Computed values

trigonal Ta<sub>2</sub>N in P-31m / the Boltzmann equation for a metal (on r2SCAN's electron-phonon coupling, with PBEsol's spin-orbit correction) / electron mean free path λ at 300 K (r2SCAN, with any SOC correction): 5.4 nm / intrinsic (phonon-limited) resistivity ρ at 300 K: 32.83 micro-ohm cm / 300 K resistivity of 8-nm-wide square nanowires from r2SCAN, corrected for spin-orbit interaction where applicable: 29.3 micro-ohm cm / Drude momentum relaxation time of electrons at 300 K in r2SCAN, with any spin-orbit coupling correction included: 9.9 fs / resistivity anisotropy ρ<sub>max</sub>/ρ<sub>min</sub> (r2SCAN, with any spin-orbit correction): 2.26 / r2SCAN electron-phonon resistivity at 300 K in the lowest-resistivity direction, including any SOC correction: 20.62 micro-ohm cm [experimental value: Ta2N (phase not stated): resistivity 263 μΩ cm (293 K)]
monoclinic Se<sub>2</sub>S in C2, temperature: 600, bands: hse06, carriers: electrons, doping: 19 / strained cells' levels (r2SCAN, without spin-orbit coupling) / electron DP constant: 3.8 eV
Ca3CoN3 in P63/m / HSE06 / calculated direct band gap: 2.12 eV
orthorhombic Rh<sub>5</sub>Sr<sub>2</sub>B<sub>4</sub> in Cmmm / PBEsol / K<sub>0</sub>: 158 GPa
K6Mg3As4S14 in I213, (100) surface / r²SCAN (remark: perhaps lowered by a distortion) / surface energy γ: 0.49 J/m²
Y3InTe6 in R3 / r²SCAN / mean atomic volume: 35.2 Å³ per atom
tetragonal Pt<sub>5</sub>Ru in P4/mmm / r²SCAN / K<sub>0</sub>: 283 GPa
hexagonal Pt<sub>2</sub>PdTe<sub>3</sub> (10-12) surface in P6<sub>3</sub>/mmc / r2SCAN+rVV10 / WF: 4.83 eV
monoclinic MgGe<sub>4</sub>S<sub>2</sub> in P2/m / HSE06+D3 / E<sub>form</sub>: -0.47 eV/atom
2H-barium nickelate in P6_3/mmc, no. 194 / r²SCAN / mean atomic volume: 13.2 Å³ per atom [experimental value: volume 13.20 Å³/atom (diffraction)]
hexagonal IrRe<sub>6</sub>B<sub>3</sub> (21-30) surface in P6<sub>3</sub>mc / r²SCAN / WF: 4.86 eV
chalcopyrite AlCuS<sub>2</sub>, gap: HSE06, wavelength: 193, period: 100, width: 30, height: 150 / r2SCAN with the gap of HSE06, with independent particles / n<sub>film</sub>(193 nm): 2.32 / film extinction coefficient at 193 nm: 1.08